{"compound": "MoNi2Si2", "space_group": "P4/mbm", "method": "LDA (VWN)", "density of states within about 0.2 eV of the Fermi level [states/eV per atom]": 0.159}
{"compound": "In3S2", "space_group": "C2/m", "method": "DFT (r2SCAN)", "lattice constant a [Å]": 6.760, "lattice constant b [Å]": 3.908, "lattice constant c [Å]": 9.665, "density [g/cm³]": 5.466, "mean distance to the nearest neighbour [Å]": 2.760, "mean distance from S to its 6 nearest neighbours [Å]": 2.897}
{"compound": "MgYAlPb2", "space_group": "P3m1", "method": "DFT (PBEsol)", "lowest optical phonon at the zone centre (negative if imaginary) [cm⁻¹]": 58.20}
{"compound": "In3AlP4", "space_group": "I-42m", "system": "under biaxial strain of -0.8% in the (100) plane", "measured": "In3AlP4 (alloy, P63mc): band gap 2.05 eV (nanostructure, 300 K, cathodoluminescence)", "method": "vdW-DF3-opt2", "calculated smallest direct gap [eV]": 1.041}